First-principles data

Calculations on tetragonal CaRhNiGe2 (I-4m2, #119) (on the lattice of CaRhNiSi2) with SevenNet-l3i5 (machine-learned potential) yield a lowest optical phonon frequency at Γ (imaginary shown as negative) of 101.4 1/cm. Calculations on triclinic ZnTlF6 (P-1, #2) (on the lattice of HgTlF6) with rVV10 yield a lowest optical phonon frequency at Γ (imaginary shown as negative) of 76.30 1/cm. Calculations on tetragonal CsCl2 (I4/mmm, #139) (-1% uniaxial strain along [100]) with DFT-PBEsol yield a lowest optical phonon frequency at Γ (imaginary shown as negative) of 20.01 1/cm, a relative permittivity ε_r (electronic contribution, averaged over directions) of 3.231 and a long-wavelength index of refraction (isotropic average) of 1.798. Calculations on tetragonal PtAu2Zn (I-4m2, #119) with DFT-PBEsol yield a lowest optical phonon frequency at Γ (imaginary shown as negative) of 85.45 1/cm. With vdW-DF3-opt1, we obtain for tetragonal CaIrRuSn2 (I-4m2, #119) a lowest optical phonon frequency at Γ (imaginary shown as negative) of 63.06 1/cm. Calculations on trigonal Rh2Al2Sn (P-3m1, #164) with DFT-r2SCAN yield a lowest optical phonon frequency at Γ (imaginary shown as negative) of 124.0 1/cm. Calculations on BaSrAs2 (P-6m2) with vdW-DF3-opt1 yield a lowest optical phonon frequency at Γ (imaginary shown as negative) of 95.20 1/cm. With EAM (force field), we obtain for tetragonal Ag5Al (P4/mmm, #123) (+1.5% uniaxial strain along [100], other dimensions held) a lowest optical phonon frequency at Γ (imaginary shown as negative) of 47.72 1/cm. Calculations on monoclinic Y3Sc2InN6 (C2/m, #12) (+2.4% uniaxial strain along [010]) with DFT-PBEsol yield a lowest optical phonon frequency at Γ (imaginary shown as negative) of -132.8 1/cm. Calculations on TaCo2B2 (I4/mmm) with HSE03 yield a lowest optical phonon frequency at Γ (imaginary shown as negative) of 151.0 1/cm. Calculations on tetragonal Ti2ZnSn (I4/mmm, #139) with MACE-MPA-0 (machine-learned potential) yield a lowest optical phonon frequency at Γ (imaginary shown as negative) of 150.5 1/cm. With GFN1-xTB (tight binding), we obtain for tetragonal Al6PAs5 (P-4m2, #115) a lowest optical phonon frequency at Γ (imaginary shown as negative) of 51.21 1/cm. Calculations on monoclinic Li2CdSiSe2Te2 (C2, #5) with SevenNet-0 (machine-learned potential) yield a lowest optical phonon frequency at Γ (imaginary shown as negative) of 22.81 1/cm. With optPBE-vdW, we obtain for orthorhombic Ca3SiO (Imma, #74) a lowest optical phonon frequency at Γ (imaginary shown as negative) of 14.82 1/cm. With DFT-PBEsol, we obtain for Li2MgGeTe4 (I-4) (-1% biaxial strain in the (001) plane) a lowest optical phonon frequency at Γ (imaginary shown as negative) of 34.50 1/cm, a relative permittivity ε_r (electronic contribution, averaged over directions) of 7.166 and a long-wavelength index of refraction (isotropic average) of 2.677. Calculations on orthorhombic CdZn4Se4Te (Imm2, #44) (at 2 GPa) with DFT-r2SCAN yield a lowest optical phonon frequency at Γ (imaginary shown as negative) of 33.20 1/cm. With DFT-HSE06, we obtain for trigonal Cd2HgZnS4 (P3m1, #156) a lowest optical phonon frequency at Γ (imaginary shown as negative) of 28.06 1/cm. Calculations on orthorhombic InAl2As3 (Imm2, #44) (-3.6% biaxial strain in the (001) plane) with DFT-PBEsol yield a lowest optical phonon frequency at Γ (imaginary shown as negative) of 56.14 1/cm, a directionally averaged lattice thermal conductivity κ_L at 300 K of 17.69 W/mK and an isotropic average of the lattice thermal conductivity tensor at 300 K in the absence of isotopic disorder of 17.71 W/mK. Calculations on L12 TiAl3 (Pm-3m) with BEEF-vdW yield a lowest optical phonon frequency at Γ (imaginary shown as negative) of 260.1 1/cm. With DFT-r2SCAN, we obtain for cubic Sr3GeO5 (P-43m, #215) a lowest optical phonon frequency at Γ (imaginary shown as negative) of 93.63 1/cm, a relative permittivity ε_r (electronic contribution, averaged over directions) of 3.213, a long-wavelength index of refraction (isotropic average) of 1.792 and a refractive index difference n_e − n_o of 0.000. Calculations on trigonal Zr3C2 (P-3m1, #164) with vdW-DF2 yield a lowest optical phonon frequency at Γ (imaginary shown as negative) of 111.1 1/cm. Calculations on rhombohedral SiBr3 (R-3, #148) with SevenNet-l3i5+D3(BJ) (machine-learned potential) yield a lowest optical phonon frequency at Γ (imaginary shown as negative) of 25.45 1/cm. Calculations on monoclinic Li3TaSe3S (Cm, #8) with PET-OMAD-S (machine-learned potential) yield a lowest optical phonon frequency at Γ (imaginary shown as negative) of 45.34 1/cm. Calculations on orthorhombic TiMo (Imma, #74) with DFT-PBEsol yield a lowest optical phonon frequency at Γ (imaginary shown as negative) of 166.5 1/cm, a total EPC strength λ of 0.725 and an electronic mean free path ℓ at 300 K of 3.020 nm. With PET-OMat-S (machine-learned potential), we obtain for AlInGaBAs4 (Pm) (at 6 GPa) a lowest optical phonon frequency at Γ (imaginary shown as negative) of 43.97 1/cm. Calculations on orthorhombic KTlSeS (Ima2, #46) with DFT-r2SCAN yield a lowest optical phonon frequency at Γ (imaginary shown as negative) of 42.57 1/cm, a relative permittivity ε_r (electronic contribution, averaged over directions) of 5.990 and a long-wavelength index of refraction (isotropic average) of 2.447. With DFT-HSE06, we obtain for HfNb2Si2C5 (P3m1) a lowest optical phonon frequency at Γ (imaginary shown as negative) of 45.33 1/cm. With DFT-PBEsol, we obtain for hexagonal Zn4Pt2InAl (P-6m2, #187) a lowest optical phonon frequency at Γ (imaginary shown as negative) of 18.33 1/cm. With DFT-PBEsol, we obtain for w-BAs (at 16 GPa) a lowest optical phonon frequency at Γ (imaginary shown as negative) of 124.6 1/cm, a relative permittivity ε_r (electronic contribution, averaged over directions) of 9.445, a directionally averaged lattice thermal conductivity κ_L at 300 K of 989.9 W/mK, an in-plane (⊥ c) lattice thermal conductivity at 300 K of 1047 W/mK, a c-axis lattice thermal conductivity at 300 K of 874.7 W/mK and an isotropic average of the lattice thermal conductivity tensor at 300 K in the absence of isotopic disorder of 1104 W/mK. Experiment gives BAs (F-43m) at ambient pressure a thermal conductivity of 1160 W/(m K) (295 K, time-domain thermoreflectance). Experiment gives BAs (zincblende, F-43m) a thermal conductivity of 1000 W/(m K) (single crystal, grown by chemical vapor transport). Experiment gives BAs (zincblende, F-43m) at ambient pressure a thermal conductivity of 1160 W/(m K) (single crystal, 298 K, natural boron, highest of many spots, time-domain thermoreflectance). With DFT-HSE06, we obtain for trigonal BaSi2 (+5.4% shear strain between [0001] and [1-100]) a lowest optical phonon frequency at Γ (imaginary shown as negative) of 110.8 1/cm. With PET-OMAD-S (machine-learned potential), we obtain for NbWMoC3 (Cm) a lowest optical phonon frequency at Γ (imaginary shown as negative) of 192.4 1/cm. Calculations on CdSiF6 (R-3) (-1% biaxial strain in the (10-10) plane) with SevenNet-0 (machine-learned potential) yield a lowest optical phonon frequency at Γ (imaginary shown as negative) of 97.86 1/cm.